{"compound": "Co₇Al", "space_group": "Fm3̄m, #225", "method": "HSE06", "density of states within about 0.2 eV of the Fermi energy [states/eV per atom]": 0.351, "spin polarization ratio near the Fermi energy [%]": -33.63, "largest atomic spin magnetic moment [Bohr magnetons]": 1.768}
{"compound": "SrZn2InSi", "space_group": "C2", "method": "MACE-MPA-0 (machine-learned potential)", "max. Γ phonon freq. (computed cell) [cm^-1]": 288.9}
{"compound": "YSc₂Au₃", "space_group": "P4/mmm, #123", "method": "PBEsol", "computed band-gap energy [eV]": 0.00}
{"compound": "VPtS₃Se", "space_group": "P3m1, #156", "method": "r2SCAN+D3(BJ)", "lowest optical-branch frequency at the BZ center (negative for an imaginary mode) [cm^-1]": 33.05}
{"compound": "ordered Ga₀.₂₅Al₀.₇₅As", "space_group": "P4̄3m, #215", "method": "PET-OMat-S+D3(BJ) (machine-learned potential)", "volume [Å³ per atom]": 22.8}
{"compound": "Al2NP", "space_group": "P3m1", "system": "at 5 GPa", "method": "PET-OMat-S (machine-learned potential)", "volume [Å³ per atom]": 14.6}
{"compound": "B₄PAsSb₂", "space_group": "Pmm2, #25", "system": "at 4 GPa", "method": "HSE06", "computed band-gap energy [eV]": 0.81}
{"compound": "RbCa₂Cl₅", "space_group": "Immm, #71", "system": "+3.6% shear strain between [010] and [100]", "method": "HSE06", "computed direct band gap [eV]": 6.143, "strain energy per atom [meV/atom]": 0.779, "shearing stress [GPa]": 0.250}
{"compound": "TaRu₂Sb", "space_group": "P4/mmm, #123", "method": "r2SCAN", "volumetric mass density [g/cm³]": 12.97, "average nearest-neighbor distance [Å]": 2.779, "lattice parameter a [Å]": 4.241, "unit-cell edge length c [Å]": 3.594, "average distance from the Ta site to its 14 nearest neighbors [Å]": 2.958}
{"compound": "CsHgInBr₆", "space_group": "P312, #149", "method": "rVV10", "remark": "doubtful: it includes the strain energy of another functional's geometry", "E_form [eV/atom]": -1.14}
{"compound": "Ti₂PtPdGa₂", "space_group": "P6̄m2, #187", "method": "PET-OMAD-S (machine-learned potential)", "volume [Å³ per atom]": 14.8}
{"compound": "BeZn₂STe₂", "space_group": "P6₃mc, #186", "system": "+3% biaxial strain in the (11-20) plane", "method": "r2SCAN", "lowest optical-branch frequency at the BZ center (negative for an imaginary mode) [cm^-1]": 30.83}
{"compound": "Y₆O", "space_group": "P3̄1m, #162", "system": "on the lattice of Sc6O", "method": "PBEsol", "resistivity ρ at 300 K [μΩ-cm]": 85.3}
{"compound": "Sr₂CoO₂Cl₂", "space_group": "I4/mmm, #139", "method": "r2SCAN", "net spin moment [μ_B/atom]": 0.39}
{"compound": "moganite (SiO₂)", "system": "+3% biaxial strain in the (100) plane", "method": "r2SCAN+rVV10", "volume [Å³ per atom]": 12.8, "measured": "unstrained SiO2 (C2/c): volume = 12.67 Å³/atom (298 K, diffraction)"}
{"compound": "beta-Al2TiO5", "space_group": "Cmcm", "method": "DD-r2SCANH", "computed direct band gap [eV]": 6.182}
{"compound": "HfV₅W₂", "space_group": "I4/mmm, #139", "method": "PBEsol", "resistivity ρ at 300 K [μΩ-cm]": 22.8}
{"compound": "Pt₅InP", "space_group": "P4/mmm, #123", "method": "LDA", "volume [Å³ per atom]": 15.3}
{"compound": "HfZrSnSe6", "space_group": "R3", "method": "BEEF-vdW", "E_form [eV/atom]": -0.95}
{"compound": "SrCuYSe3", "space_group": "P21/m", "method": "PET-OMAD-S+D3(BJ) (machine-learned potential)", "E_form [eV/atom]": -1.57}
{"compound": "PbNb2O6", "space_group": "C2/m", "system": "-3% biaxial strain in the (001) plane", "method": "MACE-MPA-0 (machine-learned potential)", "volume [Å³ per atom]": 15.1, "measured": "unstrained PbNb2O6 (R3m): volume = 13.62 Å³/atom (diffraction)"}
{"compound": "TiPdAl", "space_group": "P63/mmc", "method": "HSE06", "computed band-gap energy [eV]": 0.00}
{"compound": "CaCu4Tl", "space_group": "F-43m", "method": "PBEsol", "lowest optical-branch frequency at the BZ center (negative for an imaginary mode) [cm^-1]": 90.06}
{"compound": "Cu2Ga2STe3", "space_group": "C2", "system": "-1% biaxial strain in the (001) plane", "method": "r2SCAN", "volume [Å³ per atom]": 24.6}